Computed values

At the DFT-HSE06 level, the rhombohedral AlAsBSb (112̄0) surface (R3m) (7.8 Å thick) shows a calculated band gap of 1.3 eV. At the revTPSS level, Bi substituting for Sn (next to 3 S and 3 Se) in a sheet of Sn3S2Se4 (1 in 9) shows a work function of 6.1 eV. At the vdW-DF-cx level, C substituting for N (site 1 of 2) in beta-Si3N4 (P63/m) (1 in 16) (remark: doubtful: it includes the strain energy of another functional's geometry) shows a substitution energy of 4.0 eV. At the DFT-r2SCAN level, the tetragonal CuNaSe (100) surface (P4/nmm) (4.0 Å thick) shows a calculated band gap of 0.4 eV. According to RPBE, orthorhombic Al₄CoLa (Pmma) has a density of states within about 0.4 eV of the Fermi level of 0.288 states/eV per atom. At the DFT-PBEsol level, ZnVF5 (C2/c) shows a magnetic moment of 0.3 μB/atom. According to DFT-PBE, a sheet of 6R-TaSe2 (R3m) (3 layers) has a work function of 4.7 eV. Measurements on TaSe2 (P63/mmc) find a work function of 5.5 eV (film, 4 layers, in-situ ultraviolet photoemission). According to DFT-PBE, an Au-on-Cu substitution (Au_Cu) in θ-Al₂Cu (I4/mcm) (1 of 8 replaced) (remark: doubtful: it includes the strain energy of another functional's geometry) has a substitution energy of -0.1 eV. According to DFT-PBEsol, thenardite (Na2SO4) (Fddd) has a volume of 13 Å³/atom. Experiment gives Na2SO4 (Fddd) a volume of 12.67 Å³/atom (diffraction). According to DFT (LDA), the cubic ClCsO₄ (001) surface (F4̄3m) (12.1 Å thick) has an ionization potential of 7.3 eV. According to rev-vdW-DF2, a two-dimensional structure of monoclinic AsS₆TaV₂ (Cm) (1-layer) (remark: doubtful) has an ionization potential of 3.9 eV. At the DFT-PBEsol level, the hexagonal ordered Hf₀.₂₅Zr₀.₇₅ (0001) surface (P6₃/mmc) (10.2 Å thick) shows a surface energy of 1.8 J/m2. According to DFT-PBEsol, the rhombohedral AgLi₆Zn (101̄0) surface (R3̄m) (3.9 Å thick) has a surface energy of 0.7 J/m2. According to vdW-DF, the (100) surface of ZrO2 (P42/nmc) (7.2 Å film) has an ionization potential of 6.2 eV. According to DFT-PBEsol, a Ni-on-Si substitution (Ni_Si) in tetragonal Si₂W (biaxial ε_∥ = -3.6% on (001), 25% Ni) has a density of states within about 0.4 eV of the Fermi level of 0.786 states/eV per atom. At the DFT-PBE level, a (110) film of GaSb (about 9 Å thick, with N for the outermost Sb) shows a density of states within about 0.2 eV of the Fermi level of 0.624 states/eV per atom.